First-principles data

Co4Ni (I4/m), (110) surface, 11.6 Å film by DFT-PBEsol => density of states within about 0.2 eV of the Fermi energy 1.090 states/eV per atom, spin polarisation near the Fermi level -70.95 %, maximum local spin moment 1.916 μB
Ga₄Al₄NP₇ (P1) by HISS => calculated largest spacing between adjacent energy levels near the Fermi level 1.402 eV, calculated E_gap (HOMO-LUMO) 1.402 eV
TiCr₂TeS₅ (Cm) by r²SCAN+rVV10 (remark: doubtful: it includes the strain energy of another functional's geometry) => formation energy per atom -1.0 eV atom⁻¹
(110)-oriented Ni₃InAl₂ surface (P4/mmm), 4.1 Å thick layer by PBEsol+DMFT => calculated bandgap 0.0 eV
NaAsS₂ (Cc) by MN12-SX => calculated largest spacing between adjacent energy levels near the Fermi level 2.366 eV, calculated E_gap (HOMO-LUMO) 2.366 eV [expt.: NaAsS2 (P21/c): band gap 2.23 eV]
(110)-oriented La₃Cu surface (P4/mmm), 10.3 Å thick layer by DFT (LDA) (remark: doubtful: it includes the strain energy of another functional's geometry) => specific surface energy 0.9 J/m2
Ni₂CuAl₄ (C2/m) by vdW-DF3-opt2 (remark: doubtful) => density of states within about 0.4 eV of the Fermi energy 0.314 states/eV per atom
BaCa₂Mg₉ (C2/m) by optPBE-vdW => density of states within about 0.4 eV of the Fermi energy 0.653 states/eV per atom
Pb₂GeBr₆ (P-31m), free-standing 2D crystal, 2 layers thick by HSE03 => calculated bandgap 3.0 eV
Sr₂MnWO₆ (P2₁/c), Vac_O⁰ defect (site 1 of 3), 40-atom host supercell, chemical potentials taken from the elemental phases by DFT-PBEsol (remark: not the ground state) => energy of formation 5.1 eV
Ba₂AlTe₄ (P2₁/m), I_Te defect (site 1 of 3), site fraction 1/16 by DFT-r2SCAN (remark: doubtful) => substitutional energy -0.4 eV
(110)-oriented VRu₃Si₂ surface (P4/mmm), 8.2 Å thick layer by DFT-r2SCAN (remark: doubtful) => maximum local spin moment 0.774 μB
MgAuBiTe3 (P21/m), (110) surface, 7.8 Å film by SevenNet-0 (machine-learned potential) => specific surface energy 0.1 J/m2
(100)-oriented PtPd₄Ni₄ surface (I4/mmm), 8.0 Å thick layer by DFT-HSE06 (remark: doubtful: it includes the strain energy of another functional's geometry) => specific surface energy 1.4 J/m2
SrCa₅Zn₄ (P4/mmm) by PET-OMat-S (machine-learned potential) => Hill shear modulus 16.52 GPa, E_Hill 40.34 GPa, elastic stiffness constant C11 47.90 GPa, elastic stiffness constant C12 11.63 GPa, elastic stiffness constant C13 14.76 GPa, elastic stiffness constant C33 39.25 GPa
ScTi₄Rh₅ (P4/mmm), Vac_Ti⁰ defect (14-fold site), periodic cell with 40 atoms by DFT-r2SCAN => density of states within about 0.4 eV of the Fermi energy 0.917 states/eV per atom
(010)-oriented InGaAlP₃ surface (Cc), 17.8 Å thick layer by r²SCAN+D3(BJ) => electron affinity 4.0 eV
Ag₄Hg₂Sn₂Se₃STe₄ (Cm) by vdW-DF-cx (remark: doubtful: it includes the strain energy of another functional's geometry) => alloy formation enthalpy from the Fmm2 parent compounds Ag₂HgSnSe₂Te₂ and Ag₂HgSnS₂Te₂ -0.785 meV atom⁻¹
BaCo₂S₃ (Cmcm), Se_S defect (4-fold site), site fraction 1/12 by DFT-r2SCAN => density of states within about 0.4 eV of the Fermi energy 0.447 states/eV per atom, spin polarisation near the Fermi level -61.90 %, total spin magnetic moment of the cell 23.89 μB, maximum local spin moment 2.345 μB
YLuZn2P2O2 (P2/m) by vdW-DF2 (remark: doubtful: it includes the strain energy of another functional's geometry) => formation energy per atom -2.0 eV atom⁻¹
YTi2Co2 (I4/mmm) by SevenNet-0 (machine-learned potential) (remark: doubtful: it relaxed to a cell whose proportions differ from the given one's by over 8%) => elastic stiffness constant C44 35.18 GPa, isotropic Poisson ratio (VRH) 0.390, longitudinal wave velocity of the polycrystalline aggregate 5.273 km s⁻¹, isotropic aggregate VS 2.240 km s⁻¹, θD from the mean sound velocity 294.0 K
(010)-oriented Ga₂Ti₂O₇ surface (P2₁/c), 4.9 Å thick layer by HSEsol => calculated bandgap 4.5 eV
CrMn₂Si (P4/mmm) by AM05 => density of states within about 0.4 eV of the Fermi energy 0.796 states/eV per atom
(0001)-oriented CaPd₃Au₂ surface (R-3m), 21.0 Å thick layer by SCAN+rVV10 => density of states within about 0.2 eV of the Fermi energy 0.493 states/eV per atom
Cs4Ca2Cl4I3Br (Amm2) by DFT-HSE06 => calculated bandgap 5.3 eV
Au₁₂Ag₃Ga (P4/mmm), Vac_Au⁰ defect (site 5 of 5), periodic cell with 32 atoms by DFT-r2SCAN => density of states within about 0.4 eV of the Fermi energy 0.296 states/eV per atom
AlSi₂O₆ (C222), Al_Si⁰ defect, periodic cell with 36 atoms by DFT-PBEsol => density of states within about 0.4 eV of the Fermi energy 0.662 states/eV per atom
Ca2AlNbO6 (P21/c), neutral O vacancy (site 1 of 3), 40-atom cell by DFT-r2SCAN => mean outward relaxation of the nearest neighbours around the defect -0.007 angstrom, largest atomic shift in the host crystal 0.076 angstrom
(110)-oriented LiMgPtSb surface (F-43m), 6.9 Å thick layer by r²SCAN+rVV10 (remark: doubtful: it includes the strain energy of another functional's geometry) => specific surface energy 0.7 J/m2
LaRuNAs (P4/nmm), neutral La vacancy, 32-atom cell by HISS => density of states within about 0.4 eV of the Fermi energy 0.268 states/eV per atom
LuCuSi (P63/mmc), (11-20) surface, 8.1 Å film by DFT-r2SCAN => work function 3.9 eV
(10-10)-oriented Na₆OTe₂ surface (P-3m1), 17.6 Å thick layer by DFT-HSE06 => calculated bandgap 2.0 eV